First-principles data

Compound; Space group; System; observed; Method; Remark; Result
FePS3; C2/m, No. 12; -; volume 19.57 Å³/atom (diffraction); revTPSS; it relaxed far from the starting structure; volume 24.4 Å³ per atom
rock-salt SmS; Fm-3m, No. 225; 4f states included as valence states; volume 23.15 Å³/atom (diffraction); r2SCANh; -; volume 25.9 Å³ per atom
rock-salt SnTe; Fm-3m; -; C44 11.72 GPa (298 K); PBEsol; -; "stiffness matrix element C33 137 GPa; stiffness matrix element C44 16.6 GPa; stiffness matrix element C66 16.6 GPa"
epsilon-FeSi; -; -; formation enthalpy -76.9 kJ/mol, or -0.399 eV/atom (298 K); MS2; -; formation energy from the elements -0.39 eV/atom
stibnite Sb2S3; -; -; formation enthalpy -36 kcal/mol (298 K); PBE; -; formation energy from the elements -0.26 eV/atom
RbCuZrS3; Cmcm, No. 63; -; a = 3.76 Å (single crystal, 293 K, single-crystal X-ray diffraction, on the paper's own axes); HSE06+D3; -; "unit-cell parameter a 3.702 Å; unit-cell edge length b 14.238 Å; unit-cell edge length c 9.679 Å"
RuO2; Pa-3, No. 205; -; bulk modulus 399 GPa (cubic Pa-3); PBEsol; -; bulk elastic modulus 314 GPa
ZrS3; P21/m, No. 11; -; -; PBE0; the highest polar mode's; Γ-point TO mode frequency 559 cm⁻¹
pyrite-type RhSe2; Pa-3; -; -; PBE+D3; -; magnetic moment per atom 0.00 μ_B/atom
CdSb-type ZnSb; -; -; -; r2SCAN+D3; -; "stiffness matrix element C33 106 GPa; stiffness matrix element C44 23.0 GPa; stiffness matrix element C66 39.3 GPa"
rock-salt YS; Fm-3m; -; C44 30 GPa; B3LYP; -; "stiffness matrix element C33 211 GPa; stiffness matrix element C44 20.6 GPa; stiffness matrix element C66 20.6 GPa"
C16 Zr2Ni; -; -; volume 18.47 Å³/atom (diffraction); MS2; -; volume 18.1 Å³ per atom